Compound & Space group & Case & Theory & Remark & Theoretical E$_g$ [eV] & lab value \\
\hline
trigonal AlSF & P3m1, #156 & - & rVV10 & - & 4.08 & - \\
orthorhombic GeSiO$_4$ & Cmmm, #65 & under +4.5% shear between [001] and [100] & vdW-DF-cx & - & 2.45 & - \\
cubic Si$_4$Ge$_3$C & P$\bar{4}$3m, #215 & - & DFT-r2SCAN & - & 0.00 & - \\
cubic strontium magnesium oxide Sr$_3$MgO & Pm$\bar{3}$m, #221 & - & DFT-PBEsol & - & 0.00 & - \\
trigonal Pt-Zn-Ga compound Pt$_2$Zn$_2$Ga & P$\bar{3}$m1, #164 & - & BLYP & doubtful: it relaxed to a cell whose proportions differ from the given one's by over 8% & 0.00 & - \\
hexagonal molybdenum nitride MoN$_2$ & P$\bar{6}$m2, #187 & (0001) plane strained biaxially by +0.75% & DFT-PBEsol & - & 0.96 & - \\
KCuO & I4/mmm & -1.5% biaxial strain in the (001) plane & DFT-HSE06 & - & 2.88 & - \\
tetragonal barium ruthenium rhodium germanide Ba$_2$RuRhGe$_2$ & P$\bar{4}$m2, #115 & uniaxial [100] strain of +1% & DFT-r2SCAN & - & 0.00 & - \\
cubic silver silicide Ag$_4$Si & Im$\bar{3}$m, #229 & - & DFT-HSE06 & - & 0.00 & - \\
Ca2ZnO3 & Pnma & - & r2SCAN50 & - & 7.97 & - \\
monoclinic Pb$_2$Ag$_2$BrCl$_5$ & Cm, #8 & - & HSEsol & - & 3.57 & - \\
MgYScNi2 & I-4m2 & - & AM05 & - & 0.00 & - \\
tetragonal CdBeSi$_2$As$_4$ & I$\bar{4}$, #82 & uniaxial [001] strain of -1.5% & mBJ & - & 1.69 & - \\
monoclinic calcium thallium indium chloride CaTlInCl$_4$ & Cm, #8 & - & DFT (LDA) & - & 2.99 & - \\
orthorhombic scandium indium nitride Sc$_2$InN$_3$ & Pmmm, #47 & - & MGGAC & - & 1.38 & - \\
orthorhombic Ni-Sn compound Ni$_5$Sn & Cmmm, #65 & - & rev-vdW-DF2 & - & 0.00 & - \\
tetragonal Mg-Mo-Au compound MgMoAu$_2$ & P4/mmm, #123 & in the unit cell of MgMoIr$_2$ & PBEsol+DMFT & - & 0.00 & - \\
trigonal lanthanum yttrium oxide LaYO$_3$ & P$\bar{3}$m1, #164 & at 2.5 gigapascals & revM06 & - & 7.29 & - \\
delafossite ScCuO2 & R-3m & -2.4% uniaxial strain along [0001] & sX-LDA & - & 4.02 & unstrained ScCuO2 (3-layer polytype, R-3m): optical gap 3.88 eV (powder, UV-vis absorption spectra) \\
orthorhombic Mo-Al compound MoAl & Cmmm, #65 & - & DFT-HSE06 & - & 0.00 & - \\
monoclinic strontium gallium oxide SrGa$_4$O$_7$ & C2/c, #15 & - & DFT-HSE06 & - & 4.37 & - \\
tetragonal Cd$_2$MgS$_2$Se & I$\bar{4}$m2, #119 & +2.4% (001) biaxial strain, out-of-plane dimension fixed & DFT-r2SCAN & - & 1.76 & - \\
monoclinic cesium gold copper arsenide Cs$_4$AuCuAs$_2$ & C2/m, #12 & at 4 gigapascals & DFT-HSE06 & - & 1.33 & - \\
rhombohedral gallium antimonide GaSb & R$\bar{3}$m, #166 & uniaxial [0001] strain of -2% & DFT-HSE06 & - & 0.57 & unstrained GaSb (cubic, F-43m): band gap 0.72 eV (300 K) \\
cubic tantalum ruthenium phosphide TaRuP & F$\bar{4}$3m, #216 & in the unit cell of TaRuAs & DFT-HSE06 & - & 1.35 & - \\
InAl3N4 & R3m & - & DFT-r2SCAN & - & 1.72 & - \\
orthorhombic Ba$_5$TeSe$_4$ & Immm, #71 & - & DFT-HSE06 & - & 2.59 & - \\
cubic scandium aluminum nitride Sc$_3$AlN$_4$ & Pm$\bar{3}$m, #221 & - & PBE0 & - & 2.13 & - \\
CsSrBr3 & Pnma & - & DFT-HSE06 & - & 5.50 & - \\
monoclinic Sn$_3$Pb$_3$SeS$_5$ & Cm, #8 & (100) plane strained biaxially by -1.5% & DFT-PBEsol & - & 0.18 & - \\
stannite-type CdCu$_2$SiTe$_4$ & - & +1.5% (001) biaxial strain, out-of-plane dimension fixed & B3LYP+SOC & - & 1.04 & - \\
rhombohedral indium aluminum selenide InAlSe$_2$ & R3m, #160 & - & sX-LDA & - & 0.00 & - \\